- Na$_2$HgSiS$_3$Te (space group Cm): MACE-MPA-0 (machine-learned potential) Voigt–Reuss–Hill shear modulus 8.29 GPa, Young's modulus (Voigt–Reuss–Hill average) 20.91 GPa, ν (Hill average) 0.262, isotropic aggregate V$_P$ 2.582 km/s, shear sound speed (polycrystalline) 1.467 km/s, Debye temperature from elastic constants 162.1 K
- In$_2$Al$_2$AsN$_3$ (space group P3m1): DFT (LDA) average DOS within approximately ±0.2 eV of the Fermi level 0.183 states/eV per atom
- Lu2RuNi3 (space group R-3m): r²SCAN+rVV10 average volume per atom 15 Å3/atom
- Ti2V2Ir (space group I4/mmm): DFT (PBEsol) softest optical mode frequency at q = 0 (negative if unstable) 128.5 cm^-1, ρ$_{ph}$(300 K) in the ab plane 24.56 μΩ cm, c-axis electron-phonon resistivity at 300 K 86.35 μΩ cm, e-ph coupling constant 0.602, average distance an electron travels between collisions at 300 K 3.153 nm
- GaAlNAs (space group P3m1), at p = 6 GPa: LDA+SOC average DOS within approximately ±0.2 eV of the Fermi level 0.141 states/eV per atom
- Ca3ZnV2O8 (space group R-3m): DFT (r2SCAN) (remark: doubtful: the run may have ended in a false, metastable or unconverged electronic or spin state) largest normal-mode wavenumber at the simulation cell's Brillouin-zone center 736.9 cm^-1
- InGa$_2$AlN$_2$P$_2$ (space group Pm): PET-OMAD-S (machine-learned potential) largest normal-mode wavenumber at the simulation cell's Brillouin-zone center 535.6 cm^-1, ΔH$_{mix}$ relative to Ga$_3$AlN$_2$P$_2$ (Amm2) and In$_3$AlN$_2$P$_2$ (Amm2) 14.00 meV atom⁻¹
- ScLi₂RbSb₂ (space group P3̄m1, no. 164): MACE-MPA-0 (machine-learned potential) bulk modulus 25 GPa
- Cu$_2$ZnSiS$_4$ (copper zinc silicon sulfide) (space group Pc), uniaxial strain ∥ [100]: -1%: DFT (PBEsol) softest optical mode frequency at q = 0 (negative if unstable) 66.94 cm^-1, direction-averaged optical dielectric constant 7.760, directionally averaged long-wavelength refractive index 2.786
- V$_4$AuAlC$_2$ (space group P$\bar{6}$m2): PET-OMat-S (machine-learned potential) (remark: without LO-TO splitting) maximum zone-center phonon frequency (no LO-TO splitting) 689 cm^-1
- ilmenite-type zinc metastannate: DFT (PBEsol) average volume per atom 11 Å3/atom
- Sr$_2$ScAuO$_6$ (space group Fm$\bar{3}$m): hybrid DFT (HSE06) calculated minimum direct energy gap 3.382 eV, Voigt–Reuss–Hill shear modulus 91.83 GPa, Young's modulus (Voigt–Reuss–Hill average) 231.4 GPa, elastic tensor component C$_{11}$ 315.4 GPa, elastic tensor component C$_{12}$ 83.36 GPa, elastic tensor component C$_{44}$ 78.49 GPa
- ZnS (zinc sulfide) (space group P3m1), biaxial ε$_∥$ = +1.6%, (0001) plane: DFT (PBEsol) average volume per atom 20 Å3/atom; vs measured: unstrained ZnS (4-layer polytype, P63mc): volume 19.81 Å³/atom (diffraction)
- La$_2$AgAl$_7$ (space group P$\bar{4}$m2): DFT (PBEsol) ΔE$_f$ -0.4 eV atom⁻¹
- Fe2Ni4MgHgN2 (space group I4/mmm): PBEsol+SOC average DOS within approximately ±0.4 eV of the Fermi level 0.896 states/eV per atom, largest single-site spin moment (m$_{max}$) 2.072 μ_B, maximum absolute site-resolved orbital moment m$_{orb}$ 0.089 μ_B
- CsZn₄BiAs₂ (space group P4/mmm), -1% uniaxial deformation along [001]: PET-OMat-S (machine-learned potential) softest optical mode frequency at q = 0 (negative if unstable) -29.38 cm^-1
- FeS (iron(II) sulfide) (space group P6$_3$/mmc): DFT (PBEsol) (remark: doubtful) softest optical mode frequency at q = 0 (negative if unstable) 76.49 cm^-1
- Pt3Pd (space group I4/mmm), +1.5% biaxial strain in the (001) plane: DFT (r2SCAN) softest optical mode frequency at q = 0 (negative if unstable) 108.3 cm^-1
- Er$_2$SbSe (space group R$\bar{3}$m): PET-OMat-S (machine-learned potential) Voigt–Reuss–Hill shear modulus 33.85 GPa, Young's modulus (Voigt–Reuss–Hill average) 86.65 GPa, elastic tensor component C$_{11}$ 108.0 GPa, elastic tensor component C$_{12}$ 35.08 GPa, elastic tensor component C$_{13}$ 52.83 GPa, elastic tensor component C$_{33}$ 93.35 GPa
- Nb7V (space group I4/mmm): DFT (PBEsol) density ρ 8.577 g/cm³, mean nearest-neighbor separation 2.789 Å, unit-cell parameter a 4.574 Å, cell length c 12.98 Å, ⟨d⟩ from the V site to its 8 NNs 2.785 Å
- Na2LaBiSe4 (space group P2/m): MACE-MPA-0 (machine-learned potential) average volume per atom 28 Å3/atom
- La$_4$P$_3$Sb (space group Cmmm): DFT (r2SCAN) average volume per atom 30 Å3/atom
- Sr4SnP (space group P4/mmm): PET-MAD-S 1.6 (machine-learned potential) Voigt–Reuss–Hill shear modulus 12.36 GPa, Young's modulus (Voigt–Reuss–Hill average) 32.58 GPa, elastic tensor component C$_{11}$ 49.45 GPa, elastic tensor component C$_{12}$ 28.28 GPa, elastic tensor component C$_{13}$ 13.37 GPa, elastic tensor component C$_{33}$ 59.74 GPa
- CSi5 (space group I-4m2): DFT (r2SCAN) ΔE$_f$ 0.2 eV atom⁻¹